Formula; Symmetry; Case; Theory; Remark; Volume [Å³ per atom]; expt.
Nb8Tl; Fmmm; -; GFN1-xTB (tight binding); doubtful: it relaxed to a cell whose proportions differ from the given one's by over 8%; 22.9; -
AlYSn2; I4/mmm; -; HISS; -; 23.3; -
AgHfPd; P4/nmm; -; r²SCAN; -; 17.9; -
Pt2NiAl3; R3m, No. 160; +1% biaxial strain parallel to (11-20); HSE06; -; 16.5; -
Sr3TiAl2O9; P-3m1, No. 164; -1% biaxial strain parallel to (0001); HSE06; -; 11.1; -
ScZr3; P4/mmm, No. 123; -; HSE06; -; 23.8; -
LiCuInAlTe4; I-4, No. 82; +2% uniaxial strain parallel to [110]; PET-MAD-S 1.6 (machine-learned potential); -; 30.2; -
HfTa2C2; Immm; -; HISS+SOC; -; 13.5; -
NaCaP; F-43m, No. 216; -; MS0; -; 25.8; -
Sr5ZnO6; C2/m, No. 12; -; r2SCAN+D3(BJ)-ATM; -; 15.9; -
YNi2In4; I4/mmm, No. 139; -; WC; -; 19.3; -
SrAl2C2; P-3m1, No. 164; -; PBEsol; -; 13.9; -
Tl2SrSnTe4; I-42m; -; rev-vdW-DF2; -; 34.7; -
laitakarite (Bi4Se3); R-3m, No. 166; -1.5% uniaxial strain parallel to [1-100]; rVV10; -; 31.8; unstrained Bi4Se3 (R-3m): volume = 30.08 Å³/atom (diffraction)
ZrSi2CGe2; Imm2, No. 44; -; PET-OMat-S (machine-learned potential); -; 18.9; -
NbTiN; P4/nmm, No. 129; -; AM05; -; 12.7; -
L12 Pt3Ag; -; -0.8% uniaxial strain parallel to [001]; PBEsol; -; 15.3; unstrained Pt3Ag (Pm-3m): volume = 14.83 Å³/atom (diffraction)
ordered Mg0.5Hg0.5Se; R3m, No. 160; -; GAM; -; 30.0; -
2H-Si0.5Ge0.5; -; +2.4% biaxial strain parallel to (0001); Tersoff (force field); -; 22.1; -
Sc8CoIr; P-1, No. 2; -; r²SCAN; -; 21.3; -
RuO2; P42/mnm; +2% biaxial strain in the (110) plane; r²SCAN; -; 10.7; unstrained RuO2 (P42/mnm): volume = 10.45 Å³/atom (diffraction)
YZrLi2; Fm-3m, No. 225; -; r²SCAN; -; 22.3; -
Sc2MnAuC; P4/mmm; at 2 GPa; MACE-MPA-0 (machine-learned potential); not the ground state; 15.2; -
Sr2Sb2O5; C2/m, No. 12; -; N12; -; 17.8; -
VPdSi; P63/mmc; -; HSE06; -; 14.2; -
BaIr; R-3m, No. 166; under 8 GPa; AM05; -; 24.6; -
Ru2AuGa4; I4/mmm; -; HSE06; -; 15.7; -
TaAgCo4; F-43m; -; HSE06; doubtful; 13.6; -
CuNb2O6; P-1, No. 2; -; PBEsol; not the ground state; 12.4; CuNb2O6 (Pbcn): volume = 11.26 Å³/atom (diffraction)
Zr4Fe2Pt2Bi3Sb; C2, No. 5; -; PET-OMat-S (machine-learned potential); -; 21.4; -
InAl2GaAs2Sb2; Pm; -0.75% biaxial strain in the (010) plane; PET-OMAD-S (machine-learned potential); -; 26.8; -
MgCdZn2Se4; P-42m; -; PBEsol; -; 24.6; -